Calculated properties

* Ta2NbRu3 [P4/mmm], -1% biaxial strain in the (001) plane: PET-OMAD-S (machine-learned potential) strain energy per atom 1.728 meV atom⁻¹, average in-plane stress (tensile positive) -1.894 GPa
* K5PS4Cl2 [No. 38], using the Ag5PS4Cl2 cell parameters: PBE harmonic mean of the directional hole effective masses 1.343 m_0
* Li2NaBi [Fm-3m], on the lattice of Li2AgBi: LDA calculated energy gap 0.38 eV
* TiTaNbC3 [P-3m1], P-3m1 order with 0% unlike pairs: PET-OMat-S (machine-learned potential) average volume per atom 11.0 A^3/atom
* B1 yttrium monoselenide, under biaxial strain of -1% in the (001) plane: PBEsol average volume per atom 22.5 A^3/atom; vs experiment: unstrained YSe (Fm-3m): volume 23.76 Å³/atom (diffraction)
* Zn4Ga2O7 (zinc gallium oxide) [No. 194], +0.75% uniaxial strain parallel to [11-20]: MACE-MPA-0 (machine-learned potential) strain energy per atom 0.224 meV atom⁻¹, uniaxial stress σ (positive in tension) 0.817 GPa
* Zr3Mn8Si (zirconium manganese silicide) [No. 156], +1.2% uniaxial strain parallel to [0001]: PBE density of electronic states g(E) within roughly 0.4 eV on either side of the Fermi level 1.175 states/eV per atom, spin polarization near the Fermi level 2.18 %, largest atomic spin magnetic moment 1.055 μ_B
* PbCdCl4 (lead cadmium chloride) [No. 123]: PET-MAD-S 1.6 (machine-learned potential) average volume per atom 25.8 A^3/atom